Computed values

Formula & Space group & System & Method & Result & experiment \\
\hline
Sr2Ir4InSb3 & C222 & Ga substituting for Sb (4-fold site), 1 in 9 & DFT (r2SCAN) & lattice constant a 6.242 Å; lattice constant b 6.238 Å; lattice constant c 11.12 Å; mean distance from the doped site to its 4 nearest neighbours 2.614 Å; change in volume per atom -1.090 % & - \\
Pt₂In₃ & P3̄m1 & Ru incorporated on the In sublattice (Ru_{In}) (6-fold site), 1 in 18 & DFT-PBEsol & lattice constant a 4.535 Å; lattice constant c 5.491 Å; mean distance from the doped site to its 6 nearest neighbours 2.841 Å; change in volume per atom -0.844 % & - \\
rutile vanadium(IV) oxide & P4₂/mnm & W incorporated on the vanadium sublattice (W_{V}), 12.5% W & DFT (r2SCAN) & lattice constant a 4.583 Å; lattice constant c 2.882 Å; mean distance from the doped site to its 6 nearest neighbours 1.921 Å; change in volume per atom 3.321 % & - \\
SrCu₂Si₂ & I4/mmm & - & DFT (r2SCAN) & lattice constant a 4.169 Å; lattice constant c 9.920 Å; density 5.217 g/cm³; mean distance to the nearest neighbour 2.582 Å; shortest distance between two atoms 2.429 Å & a = 4.2 Å \\